Sb10Te3 (R-3m): calculated and measured properties

Lattice constant a: calculated: GGA-PBEsol 4.316 Å; PBE+D3(BJ) 4.315 Å; r²SCAN+D3(BJ) 4.316 Å | lab: 4.289 Å (293 K, diffraction)
Lattice constant c: calculated: PBE+D3(BJ) 73.53 Å; GGA-PBEsol 73.63 Å; r²SCAN+D3(BJ) 75.52 Å | lab: 75.51 Å (293 K, diffraction)
Volume: calculated: rev-vdW-DF2 31.7 Å³/atom; vdW-DF-C09 31.47 Å³/atom; r²SCAN+D3(BJ) 31.24 Å³/atom; GGA-PBEsol 30.46 Å³/atom; PBE+D3(BJ) 30.4 Å³/atom; r²SCAN+D4 31.64 Å³/atom; PET-OMat-S (machine-learned potential) 32.94 Å³/atom | lab: 30.84 Å³/atom (293 K, diffraction)